First-principles data

compound  space group  case  theory  remark  result  measured
SrCaHgSbAs  Cmc21, #36  -  r²SCAN with spin-orbit coupling  -  valence-band-edge spin splitting calculated with r²SCAN 3 meV; valence-band-edge Rashba constant calculated with r²SCAN 0.81 eV Å; fraction of the valence-band-edge spin texture along a single axis (r2SCAN) 100 %; overall single-axis fraction of the VBM spin texture (r2SCAN) 100 %; spin splitting at the bottom of the conduction band with the r2SCAN meta-GGA 7 meV  -
NaY3SiS7  P63, #173  -  r²SCAN+rVV10  -  maximum thickness-mode coupling k_t² for longitudinal bulk acoustic waves 17.7 %; highest longitudinal piezoelectric charge constant 40.5 pC/N; maximum longitudinal piezoelectric constant e33 1.77 C/m2; maximum effective transverse piezoelectric coefficient e31,f 1.47 C/m2; highest longitudinal piezoelectric g constant 167.0 mV m/N; highest thin-film figure of merit for energy harvesting (e31,f²/ε) 11.1 GPa  -
K2SnSi2O7  R-3, #148  -  HSE  -  theoretical E_gap 5.91 eV  -
cubic Cs3Sb  -  -  HSE  -  average volume per atom 49.5 Å³ per atom  -
intermetallic SrRh2Ga2  I4/mmm, #139  -  r²SCAN  -  bulk resistivity at room temperature 31.2 uOhm cm  -
Rb2SeCl4  P4/mmm, #123  -  r²SCAN+rVV10  -  theoretical density 2.90 g/cc; formation energy ΔEcp relative to the most competing phases 45 meV atom⁻¹; cohesive energy 2.88 eV per atom  -
CsSnBrCl2  P21/c, #14  -  HSE  -  theoretical E_gap 3.90 eV  CsSnBrCl2 (alloy, Pm-3m): band gap 2.42 eV (diffuse reflectance)
ZrGeTe4  Cmc21, #36  -  r²SCAN+rVV10  without LO-TO splitting  highest Γ-point phonon frequency 239 cm⁻¹  highest zone-centre phonon 240.8 cm⁻¹ (Raman)
intermetallic Pr2MgAg3Au4  R-3m, #166  -  r²SCAN  4f moments left out  magnetic moment per atom 0.00 μ_B/atom  -
Rb2NaAu3Sb2  R-3m  -  r²SCAN+rVV10  -  formation energy -0.39 eV per atom  -
NaAlTe2  Fdd2  -  r²SCAN+rVV10  -  orientation-averaged dn/dp 69.66 10⁻³ per GPa; max. stress optical coefficient (SOC) 66.4 per TPa; highest AO figure of merit for longitudinal acoustic waves 99.07 10⁻¹⁵ s³/kg; maximum Brillouin figure of merit n⁷p²/(ρv) 1309.3 10⁻⁹ m² s/kg  -
intermetallic Pt3Ga7  Im-3m, #229  -  r²SCAN  -  solar absorptivity of a planar surface 41 %; localised surface plasmon Q factor (−ε1/ε2) for 633 nm light 0.03; reflectance at 633 nm 56 %; visible light transmittance of a film 10 nm thick 21 %; polarization-dependent reflectance difference (633 nm) 0 points; plasma frequency anisotropy ωp,mid/ωp,max along the principal axes 1  -
Li2PdH (lithium palladium hydride)  R-3m, #166  -  r²SCAN  -  formation energy -0.42 eV per atom  -
CsSbO2  Pma2, #28  -  r²SCAN+rVV10  -  magnetic moment per atom 0.00 μ_B/atom  -
Ti3Fe4Si (titanium iron silicide)  P4/mmm, #123  -  GGA-PBEsol  -  ρel-ph (T = 300 K, lowest-resistivity direction) 15.08 uOhm cm; maximum-to-minimum directional resistivity ratio 1.24; resistivity due to phonon scattering at 77 K, calculated with Ziman's formula 1.03 uOhm cm; temperature coefficient of the phonon-limited resistivity at room temperature 0.428 % per K; Drude scattering time τ at room temperature 115.8 fs; ħω_p (PBEsol) 1.62 eV  -
Li2Zr5S8 (lithium zirconium sulfide)  C2/m, #12  -  r²SCAN, from the optical spectrum  -  free-carrier plasma energy 3.81 eV  -
Ca2TiO4 (calcium titanium oxide)  Pmc21, #26  -  r²SCAN, averaged at 300 K  -  mean hole effective mass mh* 7.21 m_e  -
CaNiGe (calcium nickel germanide)  Pnma, #62  -  r²SCAN  -  magnetic moment per atom 0.00 μ_B/atom  -
CdSiP2O8  C2/m  temperature: 300  Boltzmann equation in PET-MAD (on a structure that the potential relaxed and DFT didn't)  -  phonon mean free path at 50% cumulative lattice thermal conductivity at room temperature (BTE, machine-learning potential) 3.8 nm  -
MgHfN2 (magnesium hafnium nitride)  R-3m, #166  -  r²SCAN  -  formation energy -1.67 eV per atom  -
BaInSnH (barium indium tin hydride)  P3m1, #156  -  r²SCAN with independent particles and G0W0's gap, at long wavelengths  -  independent-particle birefringence Δn in the long-wavelength limit 0.775; index of refraction n(λ → ∞) at the independent-particle level 3.78  -
YSeS  P21/c  -  r²SCAN+rVV10  -  plasma frequency anisotropy ωp,mid/ωp,max along the principal axes 0.73  -
Cs3Pb2Br2Cl5  I4/mmm  -  r²SCAN+rVV10  -  theoretical density 4.20 g/cc; formation energy ΔEcp relative to the most competing phases 14 meV atom⁻¹; cohesive energy 3.32 eV per atom  -
Bi2O3  P-421c  -  r²SCAN+rVV10  -  magnetic moment per atom 0.00 μ_B/atom  -
famatinite-type Cu3AsSe4  -  -  GGA-PBEsol  -  twice the first moment of the Eliashberg function α²F(ω) 61 meV²; ωln 10.9 meV  -
NiAsP  Cc  -  HSE  -  theoretical minimum direct band gap 1.47 eV  -
CuScS2 (copper scandium sulfide)  P3m1, #156  -  r²SCAN+D4  -  magnetic moment per atom 0.00 μ_B/atom  -
LiCd2BrCl4  P3m1, #156  -  r²SCAN+D4  -  lowest zone-center optical phonon frequency 18 cm⁻¹; maximum zone-center phonon frequency with LO-TO splitting 457 cm⁻¹; smallest principal static dielectric constant 6.47  -
AuCdSb (gold cadmium antimonide)  F-43m, #216  -  anisotropic Eliashberg theory in PBEsol  -  superconducting transition temperature from anisotropic Eliashberg theory 0.2 K  -
SrZnGe (strontium zinc germanide)  P63/mmc, #194  -  r²SCAN  -  current spin polarization (I_maj − I_min)/(I_maj + I_min) 0.0 %  -
GaTeI  P-3m1, #164  -  r²SCAN+D4  -  smallest separation ΔE_min to the next band for near-edge hole states 0.00 eV; effective hole mass mh* along the direction of smallest mass 1.56 m_e; largest principal effective mass of holes 22.71 m_e; vertical energy spacing from the valence band edge to the next band below 0.00 eV; electron effective mass averaged in the layer plane 0.23 m_e  -
YbB2 (ytterbium boride)  P6/mmm, #191  -  the Hubbard-I limit (on PBEsol, with multiplets scaled to measurement)  -  f-ion valence in the Hubbard-I approximation 3; valence-band-to-f charge-transfer energy in the Hubbard-I approximation 1.6 eV  -